DFT results

DFT (r2SCAN) run on HfTaSi(001) surface [I4/mmm], d_slab = 21.7 Å finished: surface energy = 2.08 J/m²
hybrid DFT (HSE06) run on GaAlO₃ [Cm], substitutional N on the O site (N_O) (site 1 of 9), substituted fraction x = 1/27 finished: calculated widest gap near the Fermi level = 3.380 eV, calculated gap between filled and empty levels = 3.380 eV, net spin moment of the cell = 1 μB, largest spin moment on one atom = 0.654 μB [experiment: GaAlO3 (alloy, R-3c): band gap 6.45 eV (film, XPS energy-loss onset)]
PET-MAD-S 1.6 (machine-learned potential) run on Sr₄SiGeF₁₆ [C2/m] finished: highest zone-centre vibration of the computed cell = 812.4 cm⁻¹, energy of mixing from Sr2SiF8 and Sr2GeF8 in the C2/m structure = 1.328 meV/atom
MS-B86bl run on Zr₃Ti₃GeSi₂ [P6̄2m] finished: density of states within about 0.4 eV of the Fermi level = 0.704 states/eV per atom
SOGGA11 run on Pt₅S₃Se₆Te [P3m1], neutral vacant Se site (Va_Se) (site 5 of 6), simulation box of 45 atoms finished: density of states within about 0.4 eV of the Fermi level = 0.305 states/eV per atom
optPBE-vdW run on wurtzite indium antimonide [P6₃mc] (remark: doubtful: it includes the strain energy of another functional's geometry) finished: formation energy = -0.08 eV per atom [experiment: InSb (F-43m): formation enthalpy -30.5 kJ/mol]
DFT (PBEsol) run on HfZrW₂C₄ [C2/m], neutral vacant Hf site (Va_Hf), simulation box of 32 atoms (remark: doubtful: it relaxed to a cell whose proportions differ from the given one's by over 8%) finished: density of states within about 0.4 eV of the Fermi level = 0.260 states/eV per atom
hybrid DFT (HSE06) run on tetragonal barium peroxide(100) surface [I4/mmm], d_slab = 3.8 Å finished: mean distance to the nearest neighbour = 1.818 Å, distance between the film's outermost nuclei = 1.789 Å, shortest distance between two atoms = 1.475 Å
DFT (r2SCAN) run on Ba₂LaTaO₆ [C2/m], substitutional Sc on the Ta site (Sc_Ta), substituted fraction x = 1/4 finished: substitution energy = 4.75 eV
PET-OMAD-S (machine-learned potential) run on TaNb₄Ga₃ [I4/mcm] finished: volume = 16.5 Å³ per atom
DFT (r2SCAN) run on Ti₄ZnInN₂ [P6̄m2], neutral interstitial Ti (Tiᵢ), 32-atom supercell, elemental reference states finished: formation energy = 0.82 eV
DFT (r2SCAN) run on Sr2RhZn [R3m] finished: volume = 32.6 Å³ per atom
hybrid DFT (HSE06) run on Ta2NbCN2 [P3m1], (11-20) surface, 8.9 Å film finished: work function = 4.45 eV
DFT (r2SCAN) run on In2Ga3As3Sb2 [Imm2], (100) surface, 4.2 Å film finished: mean distance to the nearest neighbour = 2.491 Å, distance between the film's outermost nuclei = 2.951 Å, shortest distance between two atoms = 2.388 Å
DFT (r2SCAN) run on Al3P2Sb [I-4m2], Ge substituting for Al (next to 2 P and 2 Sb), 1 in 15 finished: lattice constant a = 4.049 Å, lattice constant c = 17.08 Å, mean distance from the doped site to its 4 nearest neighbours = 2.579 Å, change in volume per atom = 0.486 %
r²SCAN+rVV10 run on Zr₄C₂O [C2/m] finished: volume = 14.4 Å³ per atom
DFT (PBEsol) run on TiNbC₂ [P4/mmm], neutral vacant Ti site (Va_Ti), simulation box of 32 atoms finished: density of states within about 0.4 eV of the Fermi level = 0.287 states/eV per atom
r²SCAN+D3(BJ) run on SnPtS₂Te₂ [P3m1], substitutional Br on the S site (Br_S) (site 1 of 2), substituted fraction x = 1/8 finished: lattice constant a = 3.869 Å, lattice constant c = 11.96 Å, mean distance from the doped site to its 3 nearest neighbours = 2.912 Å, change in volume per atom = 2.292 %
TM run on Pd₅CdP [P4/mmm], substitutional As on the P site (As_P), substituted fraction x = 1/4 finished: density of states within about 0.4 eV of the Fermi level = 0.433 states/eV per atom
DFT (r2SCAN) run on ScNi₂B₂C (scandium nickel borocarbide) [I4/mmm], (100) slab, d_slab = 10.0 Å finished: density of states within about 0.2 eV of the Fermi level = 0.475 states/eV per atom
vdW-DF2 run on Fe₂Mo [P6₃/mmc] finished: density of states within about 0.4 eV of the Fermi level = 1.300 states/eV per atom, spin polarisation near the Fermi level = 7.65 %, largest spin moment on one atom = 0.912 μB
DFT (PBEsol) run on BaPt2CuGa4 [R-3m] (remark: without LO-TO splitting) finished: highest zone-center phonon frequency = 188 cm⁻¹
SG4 run on NbMoSn₄ [I4/mcm], substitutional Pb on the Sn site (Pb_Sn), substituted fraction x = 1/16 finished: density of states within about 0.4 eV of the Fermi level = 0.602 states/eV per atom
DFT (r2SCAN) run on stannite Cu₂CdGeTe₄, substitutional Bi on the Cd site (Bi_Cd), substituted fraction x = 1/4 finished: lattice constant a = 6.244 Å, lattice constant c = 12.05 Å, mean distance from the doped site to its 4 nearest neighbours = 3.032 Å, change in volume per atom = 2.415 %
EAM (force field) run on Co₃Pt₃Ni [R3m] (remark: without LO-TO splitting) finished: highest zone-center phonon frequency = 293 cm⁻¹
r²SCAN+rVV10 run on ZnIr₂Sn₂(101̄1) surface [P3̄m1], d_slab = 12.4 Å finished: surface energy = 1.40 J/m²
DFT (r2SCAN) run on TcPtO4 [P21/c] finished: density = 9.092 g/cm³, mean distance to the nearest neighbour = 1.944 Å, lattice constant a = 5.556 Å, lattice constant b = 4.499 Å, lattice constant c = 5.578 Å, β of the conventional cell = 110.7 °
DFT (PBEsol) run on PdPt₄Ag₃ [Amm2] finished: formation energy = -0.02 eV per atom
r²SCAN+SOC run on IrAg2Zn5 [C2/m], neutral Zn-on-Ir antisite, 32-atom cell, from the pure elements (remark: doubtful: it includes the strain energy of another functional's geometry) finished: formation energy = 1.06 eV
MACE-MPA-0 (machine-learned potential) run on PdS [P-3m1], neutral O interstitial, under +2% of biaxial strain in the (0001) plane, 36-atom cell, Pd-rich finished: formation energy = -0.58 eV
DFT (r2SCAN) run on Fe₆IrSn [C2/m] finished: net magnetic moment = 2.19 μB per atom
optB88-vdW run on RbAuS₂(100) surface [P4/mbm], d_slab = 15.3 Å finished: electron affinity = 4.57 eV